Computed values

With DFT (r2SCAN), we obtain for ReRbO$_4$ (I$\bar{4}$2m) an electronic permittivity of 2.32, a lowest optical vibration at Γ of 69 cm⁻¹ and a highest vibration at Γ, with the longitudinal shift of 986 cm⁻¹.
Calculations on MoLiCsO$_4$ (F$\bar{4}$3m) with hybrid DFT (HSE06) yield a calculated band gap of 6.05 eV. In experiments on it, the optical gap is 4.2 eV (single crystal, optical absorption edge).
Calculations on AgTlSe (P4/nmm) with PBEsol, harmonic yield a lowest optical phonon at Γ (negative if imaginary) by PBEsol of 33 cm⁻¹, a highest phonon at Γ without the LO shift by PBEsol of 145 cm⁻¹, a lowest phonon among the waves that double the cell (negative if imaginary) by PBEsol of -6 cm⁻¹ and a top of the phonon spectrum by PBEsol of 148 cm⁻¹.
Calculations on wurtzite ZnTe (P6$_3$mc) with DFT (r2SCAN) yield a volume of 28.6 Å³/atom. When ZnTe (P63mc) is measured, the volume is 27.59 Å³/atom (diffraction).
Calculations on AlAuTi (P6$_3$/mmc) with DFT (r2SCAN) yield a least plasma energy over polarisations of 1.75 eV and a mean ε2 of the transitions between bands from 800 to 2500 nm of 31.9.
With r²SCAN+rVV10, we obtain for RaLiP (P4/nmm) a volume of 26.0 Å³/atom.
Calculations on PdK$_2$O$_2$ (Immm) with hybrid DFT (HSE06) yield a calculated band gap of 3.35 eV.
With DFT (r2SCAN), we obtain for Hg2SiTe4 (I-4) a least direct gap in r2SCAN, from whose bands the model starts of 0.91 eV.
With r²SCAN+rVV10, we obtain for NaPF$_6$ (P1) a magnetic moment of 0.00 μB/atom.
With DD-r²SCANH with spin-orbit coupling, we obtain for NiK$_2$Se$_2$ (Immm) a calculated band gap of 2.38 eV.
Calculations on ZnSrNF (R$\bar{3}$m) with DFT (r2SCAN) yield a magnetic moment of 0.00 μB/atom.
With DFT (r2SCAN), we obtain for CsCdF3 (P6_3/mmc) a formation energy of -2.56 eV/atom.